{"compound": "trigonal TlGa2(BO3)3", "space_group": "P-3c1", "method": "r²SCAN+rVV10", "formation energy [eV/atom]": -2.18}
{"compound": "Mn2C", "space_group": "P-31m", "method": "r²SCAN", "modulus of rigidity (G) [GPa]": 65, "E-modulus [GPa]": 172}
{"compound": "monoclinic Bi2CdO4", "space_group": "C2/m", "method": "HSE", "calculated direct gap Eg^dir [eV]": 3.32, "calculated Eg (with SOC) [eV]": 3.09}
{"compound": "orthorhombic Ti5SiSb3", "space_group": "Pnma", "method": "r²SCAN", "remark": "the magnetic order is undecided", "maximum on-site magnetic moment [Bohr magnetons]": 0.08, "spontaneous magnetization [T]": 0.01, "Fermi-level spin polarization magnitude [%]": 2, "E(lowest non-FM order) − E(FM) [meV per magnetic atom]": 0.0}
{"compound": "LaCu3Ga2Rh2O12", "space_group": "Pn-3", "method": "HSE", "calculated direct gap Eg^dir [eV]": 1.32, "calculated Eg (with SOC) [eV]": 1.21}
{"compound": "CuSi2O5", "space_group": "P-1", "method": "r²SCAN+U+rVV10", "remark": "the magnetic order is undecided", "maximum on-site magnetic moment [Bohr magnetons]": 0.72, "spontaneous magnetization [T]": 0.10, "E(lowest non-FM order) − E(FM) [meV per magnetic atom]": 0.0}
{"compound": "orthorhombic CrVO4", "space_group": "Cmmm", "method": "r²SCAN", "maximum on-site magnetic moment [Bohr magnetons]": 2.08, "spontaneous magnetization [T]": 0.61, "Fermi-level spin polarization magnitude [%]": 100, "E(lowest non-FM order) − E(FM) [meV per magnetic atom]": 20, "measured": "CrVO4 (Cmcm): ordered moment 2.1 μB (powder, for Cr, 4.2 K, low-resolution neutron diffraction)"}
{"compound": "CdZnO2", "space_group": "I-42d", "method": "HSE", "net magnetic moment μ [μB/atom]": 0.00}
{"compound": "triclinic Lu4Al2C5", "space_group": "P-1", "system": "helium in an interstitial position (He_i)", "method": "r²SCAN", "remark": "in a cell of 44 atoms", "He binding energy (one added atom) [eV]": -1.04, "effective volume of one added helium atom [Å^3]": 2.6}
{"compound": "triclinic Zn11SnTe8Se4", "space_group": "P1", "method": "r²SCAN+rVV10", "energy relative to competing phases [meV/atom]": 57}
{"compound": "orthorhombic Ti6CCl14", "space_group": "Cmce", "method": "r²SCAN+U", "calculated band gap [eV]": 1.20}
{"compound": "rhombohedral Fe26Pt3", "space_group": "R-3m", "method": "r²SCAN", "surface energy γ of the lowest-energy face in its most stable termination [J m⁻²]": 2.27, "electron work function for the energetically most favorable surface orientation and termination [eV]": 4.05, "platinum share of the lowest-energy facet viewed down the surface normal [%]": 30}